DFT results

Formula  Symmetry  System  Method  Remark  Result  observed
NaMg6GaS8  Fm-3m  -  r²SCANh  -  net magnetization 0.00 μB/atom  -
MoReO6  Fm-3m  -  r²SCAN+U, with independent particles  -  k (film, λ = 248 nm) 2.19; film RI at 248 nm 1.03  -
Si7Se12S2  I-42d, #122  -  HSE06  -  average volume per atom 31.8 Å^3/atom  -
GeSiO(PO4)2  P1, #1  -  r2SCAN  -  bulk modulus B0 63 GPa  -
CaHgTi2O6  Pmc2_1, #26  -  r2SCAN  -  calculated density 6.30 g/cm^3; E_hull (compound itself excluded from the hull) 30 meV/atom; E_coh per atom 5.67 eV/atom  -
chromium niobate  P-42_1m, #113  -  r²SCAN+U  -  shear modulus G 108 GPa; Young's modulus E 279 GPa  CrNbO4 (alloy, P42/mnm): shear modulus = 100 GPa, Young's modulus = 253 GPa
Sr3MoO6  P21/c  -  HSE06  -  computed minimum vertical gap between the valence and conduction bands 3.90 eV  -
NbP4O12  Pbcn, #60  -  HSE06  -  computed band gap 2.13 eV  -
NiFeF4  Cmmm, #65  -  r²SCAN+U  -  average volume per atom 11.7 Å^3/atom  -
LiBaN  Pca2_1, #29  -  r²SCAN+rVV10  -  formation energy from the elements -0.56 eV/atom  -
RhGa5  I4/mcm, #140  -  r2SCAN  -  net magnetization 0.00 μB/atom  -
LuFeCoSi2  I-4m2  -  r2SCAN  -  resistivity ρ at 300 K 12.3 μΩ-cm  -
ZrRuSi2  Cmcm, #63  -  r2SCAN  -  bulk modulus B0 187 GPa  -
Y4Zr3O12  P-1, #2  -  DD-r²SCANH with spin-orbit coupling  -  computed band gap 6.83 eV  -
Tl3Ni4InO14  R-3m  (10-14) surface, no spin  r²SCAN+U  -  surface energy 1.85 J/m^2  -
NaCu2SiS2F3  P-4, #81  -  HSE06  -  computed minimum vertical gap between the valence and conduction bands 2.49 eV; calculated density 2.75 g/cm^3; E_hull (compound itself excluded from the hull) 89 meV/atom  -
Hf3Ni2Si3  Cmcm, #63  -  a learned potential, harmonic, on a structure that the potential relaxed and DFT didn't  -  MLIP-predicted lowest ω_opt(Γ) (< 0 if imaginary) 73 cm⁻¹; highest Γ-point phonon frequency without LO-TO splitting (machine-learning potential) 410 cm⁻¹; lowest vibrational wavenumber among modes that double the unit cell (machine-learned force field, negative when imaginary) 41 cm⁻¹; wavenumber of the largest imaginary mode from a machine-learned force field (written as negative, 0 if absent) 0 cm⁻¹; phonon ω_max (MLIP) 416 cm⁻¹; MLIP-predicted mean phonon wavenumber 222 cm⁻¹  -
CuMg2AlTe4  I-4  wavelength: 355, thickness: 2000, diameter: 80, bias: 5, gap: HSE06, bands: hse06  AMSET (on HSE06's bands)  -  μe in the photodiode 639.5 cm²/Vs; hole mobility in the photodiode 67.9 cm²/Vs  -
IrTaO4  P-42_1m, #113  -  r2SCAN  -  shear modulus G 91 GPa; Young's modulus E 245 GPa  -
LiPdGa  P-3m1  (11-20) surface  r2SCAN  -  WF 4.17 eV  -
Mg3NiO4  Pm-3m, #221  temperature: 300, grain: 20  Boltzmann equation in r²SCAN+U  without scattering by spins  average lattice thermal conductivity at 300 K from the Boltzmann transport equation with r2SCAN+U 39.09 W/m·K; smallest principal value of the lattice thermal conductivity tensor at 300 K from the Boltzmann transport equation with r²SCAN+U 39.09 W/m·K; lattice thermal conductivity anisotropy κ_max/κ_min at 300 K (r2SCAN+U, BTE) 1.00; average κ_lat (r2SCAN+U, 300 K, grain size 20 nm) 10.1 W/m·K  -
Nb2ReB2  P4/mbm, #127  -  PBEsol with the coupling to phonons  -  electronic specific heat coefficient γ 5.90 mJ/(mol K²)  -
LiHf6N8  Fm-3m, #225  -  r2SCAN  -  calculated density 11.27 g/cm^3; E_hull (compound itself excluded from the hull) 172 meV/atom; E_coh per atom 6.88 eV/atom; density of states at the Fermi level 0.18 per eV per atom  -
SrTi2O5 (010)  Cmcm, #63  -  r2SCAN  -  ionization potential 6.13 eV  -